Simulation summary

Zr4CN3 [P4/mmm] (on the lattice of Ti4CN3) was studied in WC, where its mean density of states in a window of roughly ±0.2 eV centred on EF equals 0.261 states/eV per atom.
Within r2SCAN, rock-salt columbium carbide [Fm-3m] (uniaxially strained by +1.5% along [001], zero transverse strain) is found to have a mean density of states in a window of roughly ±0.2 eV centred on EF of 0.360 states/eV per atom, an average Fermi velocity of 8.313 10⁵ m/s, an intraband plasma frequency ωp (isotropic average) of 7.571 eV, a ħω_p,ab of 7.609 eV, an unscreened plasma frequency along c of 7.495 eV and an orientationally averaged ρλ figure of merit of 7.232 10⁻¹⁶ Ω m².
As measured, Al (Fm-3m) at ambient pressure has a plasma energy of 14.9 eV and a product of resistivity and mean free path of 7.6 10⁻¹⁶ Ω m² (single crystal, by Fuchs' model, residual resistivity against thickness). Al [Fm-3m] (at 3 GPa) was studied in PBEsol, where its mean density of states in a window of roughly ±0.2 eV centred on EF equals 0.382 states/eV per atom, its average Fermi velocity equals 14.79 10⁵ m/s, its intraband plasma frequency ωp (isotropic average) equals 12.43 eV and its orientationally averaged ρλ figure of merit equals 4.990 10⁻¹⁶ Ω m².
Mo1 N1 W1 [I4_1md] was studied in PBE, where its mean density of states in a window of roughly ±0.2 eV centred on EF equals 0.632 states/eV per atom.